At the r2SCAN level, OsSiTe in P2/m, monoclinic shows a volume of 19.2 Å³ per atom.

At the r2SCAN level, La2YbNi2 in Cmmm shows a volume of 25.4 Å³ per atom.

At the r2SCAN level, MgBCH in Pmn21, orthorhombic shows a volume of 9.4 Å³ per atom.

At the r2SCAN+rVV10 level, TlScTe2 in R-3m, rhombohedral shows a volume of 31.2 Å³ per atom.

According to r2SCAN, AgCrGeS4 in P2/m, monoclinic has a volume of 19.3 Å³ per atom.

At the r2SCAN level, InTaN2 in I-42d, tetragonal shows a volume of 18.6 Å³ per atom.

According to r2SCAN+rVV10, Pb2ThSi2O8 in R-3m has a volume of 13.2 Å³ per atom.

At the optB86b-vdW level, NH3F in R-3m, rhombohedral shows a volume of 8.1 Å³ per atom.

According to r2SCAN, Yb4Pd7Ge6 in Im-3m, cubic has a volume of 18.0 Å³ per atom.

According to r2SCAN, Ca2Ti3N5 in R-3m, rhombohedral has a volume of 11.0 Å³ per atom.

At the r2SCAN level, Sc2PbC in P63/mmc, hexagonal shows a volume of 18.8 Å³ per atom.

According to r2SCAN, Cu5Te2Br in Pnma, orthorhombic has a volume of 19.3 Å³ per atom.

According to rev-vdW-DF2, CuAlGeS4 in I-4, tetragonal has a volume of 20.0 Å³ per atom.

According to r2SCAN+rVV10, Tl4CdI6 in P4/mnc, tetragonal has a volume of 36.5 Å³ per atom. Experimentally, Tl4CdI6 (P4/mnc) has a volume of 37.12 Å³/atom (diffraction).

According to optB86b-vdW, In2Te2BrCl in Pm, monoclinic has a volume of 34.1 Å³ per atom.

At the r2SCAN+rVV10 level, Cs2MgH4 in I4/mmm shows a volume of 18.9 Å³ per atom. In the lab, Cs2MgH4 (Pnma) shows a volume of 23.59 Å³/atom (diffraction).

According to r2SCAN, GeHSeF in P21, monoclinic has a volume of 18.7 Å³ per atom.

At the r2SCAN level, NaZrTcH6 in R-3m, rhombohedral shows a volume of 9.1 Å³ per atom.

At the r2SCAN level, CeFeB4 in Cmmm, orthorhombic shows a volume of 10.1 Å³ per atom.

At the r2SCAN level, BaSr3Ti4O12 in P4/mmm shows a volume of 12.1 Å³ per atom.

At the r2SCAN level, AuRhS2 in R-3m shows a volume of 19.0 Å³ per atom.

According to r2SCAN, CuPt3O4 in Pmmm has a volume of 12.4 Å³ per atom.

According to r2SCAN+U, GeWO4 in C2/m, monoclinic has a volume of 10.3 Å³ per atom.

At the r2SCAN level, ZnInGaAl2 in I4mm, tetragonal shows a volume of 19.1 Å³ per atom.

At the r2SCAN level, TcIr3PtBe3 in P4mm, tetragonal shows a volume of 11.8 Å³ per atom.

At the r2SCAN level, MgBe2F6 in P1, triclinic shows a volume of 12.2 Å³ per atom.

At the r2SCAN level, MgRuB2 in Pnma, orthorhombic shows a volume of 10.9 Å³ per atom.

According to r2SCAN+rVV10, ThSbTe in P4/nmm, tetragonal has a volume of 29.8 Å³ per atom.

At the r2SCAN+rVV10 level, cubic CsK2Sb shows a volume of 39.0 Å³ per atom.

According to r2SCAN, BaCuH3 in Pm-3m, cubic has a volume of 12.0 Å³ per atom.

According to r2SCAN+rVV10, AgCaTeF in P4/nmm, tetragonal has a volume of 20.4 Å³ per atom.

According to HSE06, ZrB2O4F2 in Amm2 has a volume of 15.3 Å³ per atom.